First-principles data

When chalcostibite CuSbS$_{2}$ (+1.5% strain applied along the [100] axis) is calculated with PET-MAD-S 1.6 (machine-learned potential), the κ$_{l}$,avg (300 K) is 2.697 W/(m K) and the Tr(κ$_{L}$)/3 at 300 K with zero isotopic mass variance is 2.704 W/(m K). As measured, unstrained CuSbS2 (Pnma) has a thermal conductivity of 1.5 W/(m K) (300 K).
When monoclinic ordered Mg$_{0.75}$Zn$_{0.25}$O in C2/m (at 1.5 GPa) is calculated with r²SCAN, the κ$_{l}$,avg (300 K) is 16.29 W/(m K) and the Tr(κ$_{L}$)/3 at 300 K with zero isotopic mass variance is 17.06 W/(m K).